TaWAl10 (P312)
functional: LDA
remark: doubtful
electronic density of states near the Fermi level (within about 0.4 eV): 0.292 states/eV per atom

Pb₂HfBa₃O₉ (P4/mmm)
functional: WC
electronic density of states near the Fermi level (within about 0.4 eV): 0.317 states/eV per atom

Ti2AlO4 (Fd-3m), at 12 GPa
functional: rSCAN
electronic density of states near the Fermi level (within about 0.4 eV): 0.455 states/eV per atom

TaMo3S5Te3 (Pm)
functional: optB88-vdW
electronic density of states near the Fermi level (within about 0.4 eV): 0.315 states/eV per atom

BaMg2 (P63/mmc)
functional: PBE
electronic density of states near the Fermi level (within about 0.4 eV): 0.856 states/eV per atom

ordered Hf₀.₂₅Zr₀.₂₅Ti₀.₅Si₂ (C222), shear strain of +3.6% between the [100] and [001] directions
functional: LAK
electronic density of states near the Fermi level (within about 0.4 eV): 0.308 states/eV per atom

Pt₂SnTaTe₈ (P2/m)
functional: r2SCAN+rVV10
electronic density of states near the Fermi level (within about 0.4 eV): 0.512 states/eV per atom

ordered PdNiGe₀.₅Si₀.₅ (P-6), shear strain of +3.6% between the [0001] and [1-100] directions
functional: PBE
electronic density of states near the Fermi level (within about 0.4 eV): 0.290 states/eV per atom
strain energy per atom: 4.751 meV atom⁻¹
shear stress component: 3.181 GPa

La2NiIn5Ga5 (I-4m2), -1.6% biaxial strain in the (001) plane
functional: r²SCAN
electronic density of states near the Fermi level (within about 0.4 eV): 0.344 states/eV per atom

ZnMn₃C (Pm-3m), magnetic ordering: ferromagnetic
functional: PBE
electronic density of states near the Fermi level (within about 0.4 eV): 0.879 states/eV per atom
degree of spin polarisation around E_F: -22.70 %
maximum local spin moment: 1.916 μB
measured: ZnMn3C (Pm-3m): ordered moment = 1.3 μB (powder, for Mn, 295 K, neutron diffraction)

CoRu (P3m1)
functional: PBEsol
electronic density of states near the Fermi level (within about 0.4 eV): 1.163 states/eV per atom
degree of spin polarisation around E_F: -3.86 %
maximum local spin moment: 1.390 μB

Ga4NPAs2 (Amm2), Imm2 order with 50% unlike pairs
functional: SCAN
remark: doubtful
electronic density of states near the Fermi level (within about 0.4 eV): 0.085 states/eV per atom